Calculated properties

We ran RPBE on alpha-NiS (P63/mmc) and found that its effective isotropic shear modulus μ is 23.8 GPa, its polycrystalline Young's modulus E is 65.7 GPa, its ν (polycrystalline) is 0.383, its stiffness matrix element C11 is 147 GPa, its stiffness matrix element C12 is 84.5 GPa and its stiffness matrix element C13 is 57.3 GPa. When HgSb4S8 (C2/c) is calculated with PBE+D3, the theoretical E_g (direct) is 1.22 eV. We ran OFR2 on AlN and found that its stiffness matrix element C33 is 366 GPa, its stiffness matrix element C44 is 112 GPa and its stiffness matrix element C66 is 125 GPa. As measured, it has a C33 of 395 GPa (hexagonal, single crystal, 298 K), a C44 of 124 GPa (wurtzite) and a C66 of 135 GPa (wurtzite, 300 K, obtained as (C11-C12)/2). When trigonal Se (P3221) is calculated with B3LYP (remark: it relaxed far from the starting structure), the theoretical bandgap is 2.99 eV. As measured, Se (P3221) has a band gap of 1.8 eV (hexagonal selenium, quoted experimental value). We ran HSEsol on chalcopyrite MgSiP₂ (I4̄2d, No. 122) and found that its unit-cell parameter a is 5.700 Å and its c is 10.094 Å. As measured, it has a = 5.72, c = 10.12 Å (chalcopyrite, 298 K). We ran PBE on K₃GdF₆ (P2₁/c, No. 14) (remark: the highest polar mode's) and found that its ω_TO(Γ) is 356 cm-1. When KZn₄(BO₃)₃ (P2/c, No. 13) (r²SCAN-relaxed geometry) is calculated with G0W0 from r2SCAN, the theoretical E_g (direct) is 5.95 eV. We ran MS2 on L12 Fe₃Pt and found that its formation energy from the elements is -0.12 eV/atom. We ran PBE+D3 on half-Heusler LuPtBi and found that its unit-cell parameter a is 6.597 Å. In the lab, it shows a = 6.58 Å (half-Heusler (MgAgAs type), single crystal, X-ray diffraction). We ran revTPSS on orthorhombic SiS2 (Ibam) (remark: it relaxed far from the starting structure) and found that its V/N is 39.6 Å³/atom. In experiments on it, the volume is 24.96 Å³/atom (diffraction). When LaPdBi (F4̄3m, No. 216) is calculated with HSE06+D3, the formation energy from the elements is -1.23 eV/atom. We ran optB86b-vdW on monoclinic Cu₂SnS₃ (remark: without LO-TO splitting) and found that its highest-frequency Γ mode without LO–TO splitting is 337 cm-1. When K₃B₆O₁₀Cl (R3m, No. 160) is calculated with optB88-vdW, the unit-cell parameter a is 10.105 Å and the c is 8.826 Å. In experiments on it, a = 10.062, c = 8.836 Å (X-ray diffraction). When Cs3Bi2I6Cl3 (P-3m1) (on the r2SCAN+rVV10 structure) is calculated with DD-RSH-CAM with spin-orbit coupling, the theoretical E_g (direct) is 2.78 eV. When Cs3Bi2I6Cl3 (P-3m1) is measured, the optical gap is 2.07 eV. When X2-Y₂SiO₅ is calculated with PBE+D3 (remark: of the electrons alone, at long wavelengths), the optical index n is 1.87 and the birefringence is 0.0292. Experimentally, it has a refractive index of 1.785 (single crystal, at 633 nm, printed as n_xy). We ran r2SCAN on Ta₄AlC₃ MAX phase and found that its formation energy from the elements is -0.58 eV/atom. We ran rev-vdW-DF2 on C11b WSi₂ and found that its effective isotropic shear modulus μ is 190 GPa, its polycrystalline Young's modulus E is 443 GPa, its ν (polycrystalline) is 0.164, its stiffness matrix element C11 is 423 GPa, its stiffness matrix element C12 is 117 GPa and its stiffness matrix element C13 is 92.8 GPa. Experiment gives it a shear modulus of 204 GPa, a Young's modulus of 467.9 GPa, a Poisson's ratio of 0.14, a C11 of 442.8 GPa, a C12 of 121.7 GPa and a C13 of 81 GPa. We ran revTPSS on ScAg₂ (I4/mmm, No. 139) and found that its unit-cell parameter a is 3.500 Å and its c is 8.875 Å. Measurements on ScAg2 (I4/mmm) find a = 3.519, c = 8.992 Å (MoSi2 type). When BaSn5 (P6/mmm) is calculated with r2SCAN+rVV10, the longitudinal acoustic velocity (v_L) is 3.07 km/s, the transverse speed of sound is 1.57 km/s and the Debye temperature is 165 K. As measured, it has a Debye temperature of 182 K (roughly, from the low-temperature heat capacity, on a single crystal). When C15 GdFe₂ (Fd3̄m, No. 227) is calculated with optB86b-vdW, the unit-cell parameter a is 7.212 Å. Experiment gives it a = 7.393 Å (powder, energy-dispersive XRD at zero pressure). We ran r2SCAN+rVV10 on L12 Cu₃Au (Pm3̄m, No. 221) and found that its effective isotropic shear modulus μ is 55.4 GPa, its polycrystalline Young's modulus E is 150 GPa, its ν (polycrystalline) is 0.354, its stiffness matrix element C11 is 213 GPa, its stiffness matrix element C12 is 149 GPa and its stiffness matrix element C13 is 149 GPa. In the lab, Cu3Au (Pm-3m) shows a C11 of 190.7 GPa (single crystal) and a C12 of 135 GPa (L1_2, single crystal, 298 K). In the lab, Cu3Au (fcc, Fm-3m) shows a Young's modulus of 114.74 GPa (polycrystal). When BiSeI (Pnma, No. 62) (after r2SCAN+rVV10 structural relaxation) is calculated with HSE06 (remark: it relaxed far from the starting structure), the theoretical E_g (direct) is 2.20 eV. In the lab, BiSeI (Pnma) shows a smallest direct gap of 1.39 eV (film, room-temperature photoluminescence peak). We ran vdW-DF-cx on brucite Mg(OH)2 (P-3m1) and found that its V/N is 8.0 Å³/atom. When it is measured, the volume is 8.20 Å³/atom (diffraction). We ran PBEsol on magnesite (MgCO₃) (R3̄c, No. 167) and found that its stiffness matrix element C33 is 147 GPa, its stiffness matrix element C44 is 54.6 GPa and its stiffness matrix element C66 is 88.6 GPa. In the lab, MgCO3 (R-3c) shows a C33 of 157 GPa (Brillouin scattering), a C44 of 54.8 GPa (magnesite) and a C66 of 93 GPa (Brillouin scattering).